With DFT (r2SCAN), we obtain for GaAlBN3 in P3m1, trigonal (at a pressure of 12 GPa) an electron effective mass of 0.40 mₑ. Calculations on vacancy-ordered double perovskite rubidium hexabromostannate with DFT-PBEsol (remark: without LO-TO splitting) yield a highest optical phonon frequency at Γ of 211 cm^-1. With PET-OMat-S+D3(BJ) (machine-learned potential), we obtain for Cd2Zn3S5 in R3m, rhombohedral ((11-20)-plane biaxial strain: -2%) an atomic volume of 21.2 Å^3/atom. With DFT-PBEsol, we obtain for 3C-silicon carbide a structural energy difference relative to the R3m form of 1.02 meV/atom. Calculations on Cd2AlIn3O8 in R-3m, rhombohedral ((0001)-plane biaxial strain: +2.4%) with DFT (LDA) yield an electron effective mass of 0.15 mₑ. With DFT-PBE, we obtain for Sn2InTaO6 in P4/mmm an electron effective mass of 0.26 mₑ. Calculations on a 2D sheet of CrSiTe3 (chromium silicon telluride) with RPBE yield an electron affinity (EA) of 4.31 eV. With CHGNet 0.3.0 (machine-learned potential), we obtain for spinel hafnium(IV) nitride an atomic volume of 13.4 Å^3/atom. When Hf3N4 (I-43d) is measured, the volume is 10.75 Å³/atom (diffraction). Calculations on TiSi2O6 in C222, orthorhombic ((001)-plane biaxial strain: -1%) with DFT-PBE yield a longest Si bond length in the first coordination shell of 1.632 angstrom and a strain perpendicular to the (001) plane of 1.234 %. With DFT (r2SCAN), we obtain for Ru2Ni in P-3m1, trigonal an atomic volume of 12.8 Å^3/atom. Calculations on Sc2AlN3 in P-3m1, trigonal (P-3m1-type order, 17% pairs of dissimilar atoms) with DFT (r2SCAN) yield an enthalpy of formation of -1.87 eV atom⁻¹. With DFT-PBEsol, we obtain for Pt3Ni4Ge3Si in P3m1, trigonal ((0001)-plane biaxial strain: -0.8%) an atomic volume of 13.9 Å^3/atom. Calculations on GaSb (gallium antimonide) in Cmcm, orthorhombic with DFT-PBEsol yield a density ρ of 6.980 g cm⁻³, an average distance from each atom to its closest neighbor of 2.836 angstrom, a lattice parameter a of 5.646 angstrom, a cell parameter along the b axis of 6.251 angstrom, a c-axis lattice parameter of 5.163 angstrom and a closest interatomic contact involving gallium of 2.836 angstrom. Experiment gives GaSb (F-43m) a density of 5.6137 g/cm³ (single crystal, 298 K). Calculations on Hg2BiCl in R3m, rhombohedral with DFT-PBEsol yield a DOS near E_F (about ±0.2 eV) of 0.203 states/eV per atom. Calculations on SnGeSe2 in Pmc21, orthorhombic (+2% [100] uniaxial strain) with DFT-PBE (remark: doubtful) yield an electron effective mass of 0.22 mₑ. Calculations on TaWCo3Cu in R3m with EAM (force field) yield an atomic volume of 13.0 Å^3/atom. With WC, we obtain for MoGa in P213, cubic (remark: doubtful: it includes the strain energy of another functional's geometry) an enthalpy of formation of 0.07 eV atom⁻¹. With DFT-PBE, we obtain for TaN in P63/mmc a DOS near E_F (about ±0.2 eV) of 0.260 states/eV per atom and an average v_F of 4.780 10⁵ m/s. With DFT-PBEsol, we obtain for w-boron nitride in P63mc, hexagonal ((10-10)-plane biaxial strain: -1%) a calculated minimum direct band gap of 8.163 eV. As measured, BN (hexagonal layered, P63/mmc) has a smallest direct gap of 6.36 eV (film, 300 K, photocurrent excitation spectroscopy). Calculations on spinel zinc thiochromite (-1% [001] uniaxial strain) with PBE0 yield a calculated energy gap of 2.36 eV. Calculations on Zn2STe in P3m1 (-2.25% biaxial strain in the (11-20) plane) with PBE+D3(BJ) yield a strain energy of 8.245 meV/atom and an average in-plane normal stress (+ tensile, − compressive) of -2.379 GPa. With DFT-PBE, we obtain for Ta2Ga in P63/mmc, hexagonal a DOS near E_F (about ±0.2 eV) of 0.714 states/eV per atom. With DFT-PBE, we obtain for AuCu2Sn in Amm2, orthorhombic ((001)-plane biaxial strain: +1%) a DOS near E_F (about ±0.2 eV) of 0.288 states/eV per atom, a strain energy of 0.103 meV/atom and an average in-plane normal stress (+ tensile, − compressive) of 0.425 GPa. Calculations on CuAlTe2 (copper aluminum telluride) in P3m1, trigonal with DFT-PBEsol yield a lattice parameter a of 4.236 angstrom, a c-axis lattice parameter of 6.964 angstrom, a density ρ of 5.305 g cm⁻³, an average distance from each atom to its closest neighbor of 2.550 angstrom, a distance from tellurium to the closest atom in its first coordination shell of 2.518 angstrom and a longest Te bond length in the first coordination shell of 2.724 angstrom. In experiments on CuAlTe2 (chalcopyrite, I-42d), the density is 5.5 g/cm³.